First-principles data

When MoN (P63/mmc) (+1.6% uniaxial strain along [11-20], other dimensions held) is calculated with DFT-PBEsol, the density of states N(E) averaged over approximately E_F ± 0.2 eV is 0.391 states/eV per atom, the elastic strain energy is 4.707 meV per atom and the uniaxial stress (tension positive) is 9.777 GPa.
Experimentally, GdN (Fm-3m) at ambient pressure has a volume of 15.62 Å³/atom (diffraction). We ran DFT-PBEsol on rock-salt GdN (at 12 GPa) and found that its cell volume per atom is 14.0 A^3/atom.
When La2Ag2ZnSn (Pc) is calculated with optB86b-vdW, the density of states N(E) averaged over approximately E_F ± 0.4 eV is 0.717 states/eV per atom.
When rock-salt TiN (Fm-3m) (-0.5% uniaxial strain along [001]) is calculated with MEAM (force field), the elastic strain energy is 0.427 meV per atom and the uniaxial stress (tension positive) is -2.871 GPa.